hexagonal ordered MnS0.5Se0.5 (P-6m2, no. 187) by GGA-PBEsol (remark: doubtful) => DOS near EF (about ±0.2 eV) 0.188 states/eV per atom
A15 Mo3Pt (Pm-3n, no. 223), under uniaxial strain of -2.4% in the [111] direction by GGA-PBEsol => DOS near EF (about ±0.2 eV) 0.988 states/eV per atom, strain energy 4.087 meV/atom, axial stress under uniaxial loading (tensile positive) -3.821 GPa
cubic Li2AuBi (F-43m, no. 216), under 7.5 GPa by PBEsol+SOC (remark: doubtful: the k-mesh, or the interpolation on it, may be too coarse) => DOS near EF (about ±0.2 eV) 0.083 states/eV per atom
rhombohedral LiPtF6 (R-3, no. 148), under uniaxial strain of -0.5% in the [0001] direction by GGA-PBE => DOS near EF (about ±0.2 eV) 1.008 states/eV per atom, strain energy 0.024 meV/atom, axial stress under uniaxial loading (tensile positive) -0.186 GPa
TiNbMoSi6 (P2) by r²SCAN => DOS near EF (about ±0.2 eV) 0.308 states/eV per atom
orthorhombic Cs2CrS2 (Ibam, no. 72) by DFT-LDA => DOS near EF (about ±0.2 eV) 0.556 states/eV per atom, spin polarization around the Fermi energy 99.83 %, largest atomic spin magnetic moment 3.099 Bohr magnetons
monoclinic Cu4O2SeS (P2, no. 3), -2.25% (001) biaxial strain by GGA-PBEsol => DOS near EF (about ±0.2 eV) 0.424 states/eV per atom, strain energy 5.705 meV/atom
InSbPAs (Pmm2) by GGA-PBE => DOS near EF (about ±0.2 eV) 0.195 states/eV per atom
tetragonal Co2Cu (I4/mcm, no. 140) by r²SCAN => DOS near EF (about ±0.2 eV) 0.898 states/eV per atom, spin polarization around the Fermi energy -68.57 %, largest atomic spin magnetic moment 1.917 Bohr magnetons
hexagonal TiReS4 (P-6m2, no. 187), under 2 GPa by LDA (VWN) => DOS near EF (about ±0.2 eV) 0.735 states/eV per atom
Si4GeSn3 (Cmm2), -0.8% biaxial strain in the (001) plane by revTPSS => DOS near EF (about ±0.2 eV) 0.050 states/eV per atom, strain energy 1.069 meV/atom, mean biaxial stress (tension positive) -0.870 GPa
orthorhombic Ag3Cu2NiSn2 (Amm2, no. 38) by optB88-vdW => DOS near EF (about ±0.2 eV) 0.426 states/eV per atom
hexagonal ScPSe2Te2 (P-6m2, no. 187) by LDA+SOC => DOS near EF (about ±0.2 eV) 0.623 states/eV per atom
monoclinic NbNiGe2Si2 (C2, no. 5) by DFT-LDA => DOS near EF (about ±0.2 eV) 0.594 states/eV per atom
hexagonal Au2In (P63/mmc, no. 194) by GGA-PBE => DOS near EF (about ±0.2 eV) 0.285 states/eV per atom
trigonal AuCuSnBi (P3m1, no. 156), -2% (11-20) biaxial strain by r²SCAN => DOS near EF (about ±0.2 eV) 0.405 states/eV per atom, mean magnitude of the group velocity on the Fermi surface 8.524 10⁵ m/s, strain energy 6.148 meV/atom, mean biaxial stress (tension positive) -2.153 GPa
Ta2RuCN2 (Cm) by GGA-PBE => DOS near EF (about ±0.2 eV) 0.299 states/eV per atom
orthorhombic CuBiH4 (Cmmm, no. 65) by rVV10+U => DOS near EF (about ±0.2 eV) 0.203 states/eV per atom
rhombohedral PbCdTe2 (R-3m, no. 166), under uniaxial strain of +2.4% in the [0001] direction by GGA-PBEsol => DOS near EF (about ±0.2 eV) 0.119 states/eV per atom
NbMoSe2Te2, sheet, +1.5% biaxial strain in its plane by DFT-LDA => DOS near EF (about ±0.2 eV) 0.488 states/eV per atom
monoclinic CoPdNi2Si2Ge2 (Pm, no. 6), constrained to the PtPdNi2Si2Ge2 lattice by DFT-LDA => DOS near EF (about ±0.2 eV) 0.333 states/eV per atom
monoclinic NbMoO4 (Cm, no. 8) by GGA-PBE => DOS near EF (about ±0.2 eV) 0.343 states/eV per atom
ReMoO6 (P4mm) by DFT-LDA => DOS near EF (about ±0.2 eV) 0.165 states/eV per atom
rock-salt HfN (Fm-3m) by GGA-PBEsol => DOS near EF (about ±0.2 eV) 0.300 states/eV per atom, mean magnitude of the group velocity on the Fermi surface 11.01 10⁵ m/s, Voigt–Reuss–Hill shear modulus 171.9 GPa, isotropic Young's modulus in the Voigt–Reuss–Hill (VRH) scheme 431.0 GPa, elastic modulus C11 649.0 GPa, elastic modulus C12 112.6 GPa; vs experiment: shear modulus = 202 GPa (cubic), Young's modulus = 420 GPa (ceramic, 298 K, stoichiometric, porosity unknown), C11 = 679 GPa (295 K, neutron scattering), C12 = 119 GPa (295 K, neutron scattering)
tetragonal LaBiTi2O6 (P4/mmm, no. 123) by LDA (VWN) => DOS near EF (about ±0.2 eV) 0.602 states/eV per atom
tetragonal Sr2MnS4 (I4/mmm, no. 139) by PW91 => DOS near EF (about ±0.2 eV) 0.404 states/eV per atom, spin polarization around the Fermi energy 35.48 %, largest atomic spin magnetic moment 2.890 Bohr magnetons
monoclinic Hf3ZrCN3 (Pm, no. 6), under uniaxial strain of +2.4% in the [100] direction by rev-vdW-DF2 => DOS near EF (about ±0.2 eV) 0.267 states/eV per atom
La6AlSb (P4/mmm) by r²SCAN => DOS near EF (about ±0.2 eV) 1.348 states/eV per atom
TiNbAl2 (Pmmm), on the lattice of TiWAl2 by GGA-PBEsol => DOS near EF (about ±0.2 eV) 0.671 states/eV per atom, mean magnitude of the group velocity on the Fermi surface 3.843 10⁵ m/s
iron(II) sulfide (FeS), two-dimensional crystal by GGA-PBE => DOS near EF (about ±0.2 eV) 0.517 states/eV per atom
hexagonal SnSbF (P-6m2, no. 187), under 2 GPa by LDA (VWN) => DOS near EF (about ±0.2 eV) 0.468 states/eV per atom, mean magnitude of the group velocity on the Fermi surface 7.067 10⁵ m/s
A15 trivanadium silicide (Pm-3n, no. 223) by DFT-LDA => DOS near EF (about ±0.2 eV) 1.538 states/eV per atom